Computed values

tantalum(V) oxide (Ta2O5) (space group Cmmm), (010) slab, thickness t = 13.0 Å / GGA-PBEsol / calculated smallest direct gap 1.957 eV; vs measured: bulk Ta2O5 (Amm2): band gap = 4.0 eV (powder, diffuse reflectance)